DFT results

We ran PBEsol+D3(BJ) on Ag1 Br3 Pb1 in Pm and found that its computed smallest direct gap is 2.141 eV.
When niobium monoarsenide in I4<sub>1</sub>md (under biaxial strain of -2.4% in the (100) plane) is calculated with r2SCAN, the lowest optical phonon at the zone centre (negative if imaginary) is 149.8 cm⁻¹.
We ran PBEsol on ErMnFe4 in F-43m and found that its computed band gap is 0.0 eV.
When HfCuGa in P-6m2 is calculated with PBEsol, the volume is 16 Å³ per atom.
When Cd1 Sb2 Sr2 in Cmc2<sub>1</sub> is calculated with MS0, the computed band gap is 0.9 eV.
When Mg4Te3S in Cm is calculated with HSE06, the lowest optical phonon at the zone centre (negative if imaginary) is 43.55 cm⁻¹.
When ordered AgGa<sub>0.5</sub>Al<sub>0.5</sub>O<sub>2</sub> in I-4 is calculated with GAM, the volume is 14 Å³ per atom.
When Au1 Co1 Na2 O4 in Cm (under biaxial strain of +1.5% in the (100) plane) is calculated with HSE06, the lattice constant a is 5.631 Å, the lattice constant b is 3.729 Å, the lattice constant c is 11.24 Å, the density is 5.149 g/cm³, the mean distance to the nearest neighbour is 1.986 Å and the shortest distance from Na to its first shell of neighbours is 2.345 Å.
When B1 Nb2 in R-3m is calculated with r2SCAN+rVV10+SOC, the computed band gap is 0.0 eV.
We ran optB88-vdW on rhombohedral graphite (carbon) in R-3m (pressure: 4 GPa) and found that its volume is 8 Å³ per atom. As measured, C (R-3m) at ambient pressure has a volume of 8.74 Å³/atom (diffraction).
We ran GFN1-xTB (tight binding) on B1 indium(III) nitride (under biaxial strain of -1.6% in the (110) plane) and found that its volume is 14 Å³ per atom. As measured, unstrained InN (P63mc) has a volume of 15.39 Å³/atom (diffraction).
When Al1 Ga2 P3 in I-4m2 (under biaxial strain of -0.75% in the (001) plane) is calculated with TM, the computed band gap is 1.5 eV.
We ran r2SCAN on wurtzite beryllium selenide (sheared by +1.5% between the [1-100] and [11-20] axes) and found that its mean distance to the nearest neighbour is 2.230 Å, its shortest distance from Be to its first shell of neighbours is 2.230 Å and its longest distance from Be to its first shell of neighbours is 2.246 Å.
When Al1 In2 N1 P2 in P3m1 is calculated with LDA (remark: doubtful: it includes the strain energy of another functional's geometry), the formation energy is -0.2 eV per atom.
We ran r2SCAN+SOC on B2 Hf1 Zr2 in C2/m and found that its density of states within about 0.4 eV of the Fermi level is 0.560 states/eV per atom.
When Al1 Pt1 W6 in Pm-3 (at the lattice parameters of Nb<sub>6</sub>PtAl) is calculated with PBEsol, the computed band gap is 0.0 eV.